According to rev-vdW-DF2, SnGeSe2 in P4/nmm has a D_calc of 5.574 g/cm3, an avg. NN distance rNN of 2.799 Å, a cell length a of 5.031 Å, a c lattice constant of 8.223 Å and a mean distance between the selenium site and the 4 closest atoms of 2.799 Å. According to DFT (LDA), CsLuNiO3 in Imm2 has a D_calc of 8.300 g/cm3, an avg. NN distance rNN of 2.037 Å, a cell length a of 3.603 Å, a lattice constant b of 3.825 Å, a c lattice constant of 12.04 Å and a mean distance between the nickel site and the 4 closest atoms of 1.976 Å. According to DFT-PBEsol, L12 TiCo3 in Pm-3m has a D_calc of 8.392 g/cm3, an avg. NN distance rNN of 2.505 Å, a cell length a of 3.542 Å and a mean distance between the titanium site and the 12 closest atoms of 2.505 Å. In the lab, it shows a = 3.571 Å (diffraction). According to DFT-PBE, GeZr2O6 in C222 has a D_calc of 2.861 g/cm3, an avg. NN distance rNN of 1.853 Å, a cell length a of 6.083 Å, a lattice constant b of 10.19 Å, a c lattice constant of 6.572 Å and a mean distance between the zirconium site and the 4 closest atoms of 1.954 Å. According to DFT-PBE, ZrWO4 in Pc has a D_calc of 8.306 g/cm3, an avg. NN distance rNN of 2.060 Å, a cell length a of 5.091 Å, a lattice constant b of 5.074 Å, a c lattice constant of 5.373 Å and a β angle of the conventional unit cell of 102.4 °. At the DFT (r2SCAN) level, Fe3TeO6 in R3 shows a D_calc of 5.779 g/cm3, an avg. NN distance rNN of 1.990 Å, a cell length a of 5.317 Å and a c lattice constant of 13.77 Å. According to DFT (r2SCAN), K2PbSnCl6 in P4/mmm has a D_calc of 2.937 g/cm3, an avg. NN distance rNN of 3.000 Å, a cell length a of 5.584 Å, a c lattice constant of 11.18 Å and a mean distance between the chlorine site and the 2 closest atoms of 2.793 Å. According to DFT-PBE, CuZnTe2 in Pmc2_1 has a D_calc of 5.836 g/cm3, an avg. NN distance rNN of 2.584 Å, a cell length a of 4.196 Å, a lattice constant b of 7.321 Å, a c lattice constant of 7.116 Å and a mean distance between the tellurium site and the 4 closest atoms of 2.611 Å. At the DFT-PBEsol level, Cd2MgTe3 in I-4m2 shows a D_calc of 5.153 g/cm3, an avg. NN distance rNN of 2.799 Å, a cell length a of 4.588 Å, a c lattice constant of 19.35 Å and a mean distance between the magnesium site and the 4 closest atoms of 2.786 Å. According to DFT-PBE, K4SnS4 in P-43m has a D_calc of 2.352 g/cm3, an avg. NN distance rNN of 2.793 Å, a cell length a of 6.579 Å and a mean distance between the potassium site and the 7 closest atoms of 3.339 Å. According to DFT-PBEsol, Cu6AlGe in Pmm2 has a D_calc of 8.238 g/cm3, an avg. NN distance rNN of 2.559 Å, a cell length a of 4.168 Å, a lattice constant b of 5.176 Å, a c lattice constant of 4.493 Å and a mean distance between the germanium site and the 12 closest atoms of 2.581 Å. At the DFT-PBE level, HfGeN2 in P4/nmm shows a D_calc of 8.565 g/cm3, an avg. NN distance rNN of 2.172 Å, a cell length a of 3.064 Å, a c lattice constant of 11.53 Å and a mean distance between the germanium site and the 6 closest atoms of 2.552 Å. According to DFT-PBE, LaBiAl2O6 in P4/mmm has a D_calc of 7.494 g/cm3, an avg. NN distance rNN of 2.058 Å, a cell length a of 3.808 Å, a c lattice constant of 7.605 Å and a mean distance between the bismuth site and the 12 closest atoms of 2.693 Å. At the DFT-PBE level, NaScBi2P2 in Pm shows a D_calc of 5.901 g/cm3, an avg. NN distance rNN of 2.886 Å, a cell length a of 3.887 Å, a lattice constant b of 3.688 Å, a c lattice constant of 10.91 Å and a β angle of the conventional unit cell of 99.63 °. At the DFT-PBE level, MnCuPtGa in F-43m shows a D_calc of 11.19 g/cm3, an avg. NN distance rNN of 2.643 Å, a cell length a of 6.105 Å and a mean distance between the copper site and the 8 closest atoms of 2.643 Å. According to DFT-PBEsol, AgCuAl2S4 in I-4 has a D_calc of 3.800 g/cm3, an avg. NN distance rNN of 2.295 Å, a cell length a of 5.420 Å, a c lattice constant of 10.52 Å and a mean distance between the aluminum site and the 4 closest atoms of 2.268 Å. At the DFT-PBE level, Mg3SeTe2 in P3m1 shows a D_calc of 3.540 g/cm3, an avg. NN distance rNN of 2.703 Å, a cell length a of 4.478 Å, a c lattice constant of 11.00 Å and a mean distance between the magnesium site and the 4 closest atoms of 2.747 Å. At the DFT-PBEsol level, MnNi6Pt in P4/mmm (remark: doubtful) shows a D_calc of 11.12 g/cm3, an avg. NN distance rNN of 2.486 Å, a cell length a of 3.554 Å, a c lattice constant of 7.118 Å and a mean distance between the nickel site and the 12 closest atoms of 2.514 Å. According to DFT-PBE, MgSiO3 in Ibam has a D_calc of 2.322 g/cm3, an avg. NN distance rNN of 1.697 Å, a cell length a of 9.552 Å, a lattice constant b of 10.90 Å, a c lattice constant of 5.519 Å and a mean distance between the magnesium site and the 4 closest atoms of 1.952 Å. Experiment gives MgSiO3 (enstatite, Pbca) a density of 3190 kg/m³, or 3.19 g/cm³. At the DFT-PBEsol level, matlockite-type SrFCl in P4/nmm shows a D_calc of 4.092 g/cm3, an avg. NN distance rNN of 2.666 Å, a cell length a of 4.085 Å, a c lattice constant of 6.909 Å and a mean distance between the strontium site and the 4 closest atoms of 2.471 Å. When it is measured, a = 4.11 Å (E0_1 type). According to DFT-PBEsol, CoSi2 in I4/mmm has a D_calc of 5.411 g/cm3, an avg. NN distance rNN of 2.325 Å, a cell length a of 3.175 Å, a c lattice constant of 7.010 Å and a closest interatomic contact involving cobalt of 2.348 Å. Experimentally, CoSi2 (cubic, Fm-3m) has a density of 4.9 g/cm³ (298 K). According to DFT-PBEsol, NaSn3 in Pm-3m (-1.2% uniaxial strain along [001]) has a D_calc of 6.174 g/cm3, an avg. NN distance rNN of 3.295 Å, a min. Na–1NN distance of 3.295 Å, a longest center-to-vertex distance in the Na coordination polyhedron of 3.321 Å and a mean ε_trans of 0.418 %. At the DFT-PBEsol level, Zn3SeTe2 in C2221 shows a D_calc of 5.683 g/cm3, an avg. NN distance rNN of 2.509 Å, a cell length a of 5.915 Å, a lattice constant b of 17.71 Å and a c lattice constant of 5.917 Å. At the DFT-PBE level, Mg6ZnS7 in R-3m shows a D_calc of 2.923 g/cm3, an avg. NN distance rNN of 2.601 Å, a cell length a of 3.685 Å, a c lattice constant of 63.12 Å and a mean distance between the sulfur site and the 6 closest atoms of 2.605 Å.